Simulation summary

formula & symmetry & case & experiment & method & remark & result \\
\hline
Zn$_2$HgS$_2$Se & P3m1 & P-for-Se substitution (next to 4 Hg), sublattice concentration 1/6 & - & PBE & doubtful: the moment doesn't fit the electron count, so bands are partly filled on this k-mesh & net spin magnetization integrated over the cell 0.556 Bohr magnetons; highest spin moment of any atom 0.068 Bohr magnetons \\
ordered Ga$_{0.5}$Al$_{0.5}$N & Pmn2$_1$ & O-for-N substitution (next to 1 Al and 3 Ga), sublattice concentration 1/16 & - & PBEsol & - & substitutional energy -0.41 eV \\
chalcopyrite MgSiP$_2$ & - & - & volume = 20.65 Å³/atom (diffraction) & PBEsol & - & volume 20.7 A^3/atom \\
ordered CaTe$_{0.25}$Se$_{0.75}$ & Pm$\bar{3}$m & - & - & r2SCAN & doubtful: it includes the strain energy of another functional's geometry & heat of formation -2.17 eV atom⁻¹ \\
Zr$_3$CN & R3c & neutral missing N atom, 30 atoms per supercell & - & r2SCAN & - & density of states N(E) averaged over approximately E$_F$ ± 0.4 eV 0.592 states/eV per atom \\
ordered W$_{0.75}$Mo$_{0.25}$Ge$_{0.25}$Si$_{1.75}$ & Pmm2 & neutral Ge-on-W antisite (next to 1 Ge and 9 Si), 24 atoms per supercell & - & r2SCAN & - & density of states N(E) averaged over approximately E$_F$ ± 0.4 eV 0.267 states/eV per atom \\
α-MnSO$_4$ & - & - & ordered moment = 4.8 μB (for Mn, 4.2 K, neutron powder diffraction) & PBE+U & - & highest spin moment of any atom 4.571 Bohr magnetons \\
Nb & - & (001)-oriented surface, 16.5 Å slab & work function = 4.02 eV (bcc, single crystal, (001) face) & PBE & - & work function φ 3.58 eV \\
ordered Zr$_{0.5}$Ti$_{0.5}$N & R$\bar{3}$m & neutral N interstitial, 28-atom cell, chemical potentials of the pure elements & - & MACE-MPA-0 (machine-learned potential) & - & defect formation energy 3.19 eV \\
PdSi & - & (001) film, about 12 Å thick & - & PBEsol & - & work function φ 4.62 eV \\
AuPd$_3$Ca$_2$Si$_4$ & C222 & - & - & PBE & - & density of states N(E) averaged over approximately E$_F$ ± 0.4 eV 0.467 states/eV per atom; CaPd$_2$Si$_2$–CaAu$_2$Si$_2$ mixing energy (I4/mmm endmembers as reference) -0.178 meV atom⁻¹ \\
InBP$_2$ & R3m & (11$\bar{2}$0)-oriented surface, 7.3 Å slab & - & r2SCAN & - & EA 4.37 eV \\
Ti$_3$LiS$_6$ & P$\bar{3}$m1 & neutral Li-on-S antisite (site 3 of 3), 40 atoms per supercell & - & PBE+D3(BJ) & - & density of states N(E) averaged over approximately E$_F$ ± 0.4 eV 0.444 states/eV per atom \\
ordered Hf$_{0.5}$Zr$_{0.5}$TaSe$_4$ & P2/m & - & - & r²SCAN+D3(BJ) & - & unit cell dimension a 6.280 Å; lattice constant b 3.605 Å; c-axis lattice parameter 12.44 Å; interaxial angle β in the conventional cell 90.19 degrees \\
ordered Sc$_2$S$_{1.5}$Se$_{1.5}$ & - & Sn-for-Sc substitution (next to 4 S and 2 Se) in a sheet, sublattice concentration 1/8 & - & PBE & doubtful & work function φ 5.53 eV \\
ZrHf$_2$S$_5$Se & Cm & two-dimensional structure, thickness of 2 layers & - & HSE06@PBE & - & IP 6.55 eV \\